Simulation summary

r²SCAN run on CdMn3Te4 (P-3m1), spins ferromagnetic (remark: doubtful: it includes the strain energy of another functional's geometry) finished: E_form = -0.42 eV atom⁻¹
PET-OMat-S (machine-learned potential) run on Sn₅Ge₇ (C2, no. 5) finished: E_form = 0.13 eV atom⁻¹
r²SCAN run on ordered In₀.₅Ga₀.₅Sb (R3̄m, no. 166) finished: E_form = 0.01 eV atom⁻¹
MACE-MPA-0+D3(BJ) (machine-learned potential) run on In3Ga5TeSe7 (Cm) finished: E_form = -0.52 eV atom⁻¹
GGA-PBE run on LaNiAs (P6₃/mmc, no. 194) finished: E_form = -1.07 eV atom⁻¹
GGA-PBE run on Tb3Fe2GeSi (Pbcm) finished: E_form = -0.49 eV atom⁻¹
PBE+D3(BJ) run on BiNbTe₄ (P6̄m2, no. 187) finished: E_form = -0.15 eV atom⁻¹
PET-MAD-S 1.6 (machine-learned potential) run on HfC (P6̄m2, no. 187) finished: E_form = -0.32 eV atom⁻¹; vs experiment: HfC (cubic face-centered, Fm-3m): formation enthalpy -55 kcal/mol, or -1.19 eV/atom
GGA-PBE run on ScSbSeTe₂, freestanding sheet finished: E_form = -0.73 eV atom⁻¹
PBE+U run on PbVOF₄ (Fdd2, no. 43) finished: E_form = -2.79 eV atom⁻¹
MACE-MPA-0 (machine-learned potential) run on YNi₅ (P6/mmm, no. 191) finished: E_form = -0.32 eV atom⁻¹; vs experiment: formation enthalpy -204.6 kJ/mol (298 K, experimental value quoted from Pasturel et al.)
GGA-PBE run on Pb₂SnTi₃O₉ (P3̄m1, no. 164) (remark: doubtful: it includes the strain energy of another functional's geometry) finished: E_form = -2.42 eV atom⁻¹
LDA run on ordered In₀.₅Ga₀.₅Se (P4/ncc, no. 130) (remark: doubtful: it includes the strain energy of another functional's geometry) finished: E_form = -0.47 eV atom⁻¹
PBE+U run on MnSnAs₂O₈ (C2/c, no. 15) finished: E_form = -1.68 eV atom⁻¹
vdW-DF run on ZrPt₂Se₆ (P3̄m1, no. 164) (remark: doubtful: it includes the strain energy of another functional's geometry) finished: E_form = -0.65 eV atom⁻¹
optB88-vdW run on LuCdAlC₂ (P4̄m2, no. 115) (remark: doubtful: it includes the strain energy of another functional's geometry) finished: E_form = 0.42 eV atom⁻¹
GGA-PBE run on SmCoIn (Pnma, no. 62) finished: E_form = -0.27 eV atom⁻¹
r²SCAN run on BaAuTeF (P4/nmm) (remark: doubtful: it includes the strain energy of another functional's geometry) finished: E_form = -2.03 eV atom⁻¹
r2SCAN+rVV10 run on Co₃Pt₂ (C2/m, no. 12) (remark: doubtful: it includes the strain energy of another functional's geometry) finished: E_form = -0.09 eV atom⁻¹
r2SCAN+D3(BJ) run on β-CuI (P6₃mc, no. 186) finished: E_form = -0.34 eV atom⁻¹; vs experiment: CuI (marshite, F-43m): formation enthalpy -67.8 kJ/mol (298 K)
GGA-PBE run on Li₂AsTaO₆ (R3, no. 146) finished: E_form = -2.09 eV atom⁻¹
r²SCAN run on FePt2Ni (P4/mmm) finished: E_form = -0.30 eV atom⁻¹
AM05 run on FeSi-type RuSi (remark: doubtful: it includes the strain energy of another functional's geometry) finished: E_form = -0.72 eV atom⁻¹; vs experiment: RuSi (phase not stated): formation enthalpy -84.5 kJ/mol (298 K)
PBE+D3(BJ) run on Sn₃Zn₂S₅ (I4/mmm, no. 139) finished: E_form = -0.51 eV atom⁻¹
MACE-MPA-0 (machine-learned potential) run on InAg₇O₄ (C2/m, no. 12) finished: E_form = -0.23 eV atom⁻¹
LDA run on Mg5STe4 (R3m) finished: E_form = -0.93 eV atom⁻¹
LDA run on Pb₂NbTiO₆ (P4/mmm, no. 123) finished: E_form = -2.55 eV atom⁻¹
SCAN run on MoRe2O9 (P4/mmm) (remark: doubtful: it includes the strain energy of another functional's geometry) finished: E_form = -1.79 eV atom⁻¹
GGA-PBEsol run on Mo₇Ir₃ (P3m1, no. 156) finished: E_form = 0.04 eV atom⁻¹
GGA-PBE run on ordered FeS₀.₅Se₀.₅ (P6̄m2, no. 187) finished: E_form = -0.12 eV atom⁻¹
r²SCAN run on ordered ReS₀.₅Se₁.₅ (P3m1, no. 156) (remark: doubtful: it includes the strain energy of another functional's geometry) finished: E_form = -0.14 eV atom⁻¹
LDA run on Sc₂O₂Se (I4̄m2, no. 119) finished: E_form = -3.03 eV atom⁻¹